DFT results

In2S (space group R-3m), (10-17) surface | r²SCAN+rVV10 (remark: perhaps lowered by a distortion) | surface formation energy: 0.40 J/m2
KYTe2 (space group R-3m) | derived from AMSET without the carriers' screening of phonons (r²SCAN's bands fitted to HSE06's, with spin-orbit coupling), and from the phonons' Boltzmann equation (r²SCAN+rVV10) | ZT_max (n-type, T = 900 K, κ_ph scaled from 300 K): 0.72
AgAuCd2 (space group Fm-3m) | r2SCAN | calculated band gap: 0.00 eV
LaRhTeO6 (space group P-31c) | Boltzmann equation in r²SCAN | off-diagonal fraction κ_OD/κ_L at room temperature (BTE, r2SCAN): 4.12 % | lattice thermal conductivity anisotropy ratio κ_max/κ_min at room temperature (BTE, r2SCAN): 1.44 | lattice contribution to the thermal conductivity along the least conducting axis at room temperature, calculated by solving the BTE with the r²SCAN functional: 6.14 W/m·K | average relative linewidth ⟨Γ/ω⟩ at room temperature from the r2SCAN phonon Boltzmann equation: 0.91 % | average κ_L (r2SCAN, 300 K): 7.96 W/m·K
LiMgP (space group P-43m) | r2SCAN | compression modulus: 51 GPa
Ca3NiMnO6 (space group R-3c) | r2SCAN | ρ_calc: 4.37 g cm⁻³ | decomposition energy (negative if stable): 1 meV/atom | cohesive energy per atom: 5.42 eV atom⁻¹
PrIrIn2 (space group Cmcm), (010) surface | r2SCAN | E_vac − E_F: 3.11 eV
La2Pd3Cu2 (space group Cmcm) | r2SCAN | net magnetic moment μ: 0.00 Bohr magnetons per atom
Mg3ZnS4 (space group Pmn2_1), temperature: 300 | Boltzmann equation in r²SCAN+rVV10 | direction-averaged lattice thermal conductivity κ_L at room temperature from dispersion-corrected r2SCAN: 13.63 W/m·K | lattice contribution to the thermal conductivity along the least conducting axis at room temperature, calculated by solving the BTE with the r²SCAN functional: 12.06 W/m·K | lattice thermal conductivity anisotropy ratio κ_max/κ_min at room temperature (BTE, r2SCAN): 1.20 | average relative linewidth ⟨Γ/ω⟩ at room temperature from the r2SCAN phonon Boltzmann equation: 0.85 % | off-diagonal fraction κ_OD/κ_L at room temperature (BTE, r2SCAN): 1.44 %
PbSnS2 (space group P2_1/m), temperature: 600, bands: hse06, carriers: holes, doping: 19 | strained cells' stresses (r²SCAN+rVV10) | longitudinal (P-wave) modulus fed into AMSET: 61 GPa
Rb2Mg2Te3 (space group C2/c) | an optimally tuned hybrid with spin-orbit coupling | calculated band gap: 3.76 eV
Mg4MnB10 (space group P6/mmm) | r2SCAN | formation enthalpy: -0.21 eV atom⁻¹
AgScTe2 (space group P-42_1m) | r2SCAN | ρ_calc: 6.29 g cm⁻³ | decomposition energy (negative if stable): 21 meV/atom | cohesive energy per atom: 3.77 eV atom⁻¹
BaCu2Te2 (space group Pnma) | TASK | calculated TASK band gap indirectness (E_dir − E_g): 0.00 eV
Fe7Al3 (space group C2/m) | r²SCAN+rVV10 | net magnetic moment μ: 1.71 Bohr magnetons per atom
LuNi2O4 (space group Fd-3m) | r²SCAN, from the optical spectrum | plasma frequency ω_p of the free electrons: 1.64 eV
Fe2WO6 (space group P4_2/mnm) | Boltzmann equation in r²SCAN+U | coherence fraction κ_C/κ_L at room temperature (r2SCAN+U, BTE): 8.80 % | mean phonon Γ/ω at room temperature (r2SCAN+U BTE): 3.43 %
HgZn3Te4 (space group P-43m) | r²SCAN+rVV10 | volume: 29.7 Å^3/atom
barite-type BaSeO4 | r²SCAN+rVV10 | ρ_calc: 5.02 g cm⁻³ | decomposition energy (negative if stable): -155 meV/atom | cohesive energy per atom: 4.65 eV atom⁻¹
Nb8Tc (space group I4/mmm), (3 3 2) surface | r2SCAN | E_vac − E_F: 3.78 eV
Sc2WO6 (space group P4_2/mnm) | HSE06 | calculated band gap: 3.99 eV
Na2MgSiO4 (space group Pc) | HSE06 | volume: 12.7 Å^3/atom; vs lab value: volume = 12.65 Å³/atom (diffraction)
spinel CoFe2O4 (space group Fd-3m) | HSE06 | calculated band gap: 1.52 eV
Cu2CdGeTeSe3 (space group Cm) | HSE06 | calculated minimum direct energy gap: 0.79 eV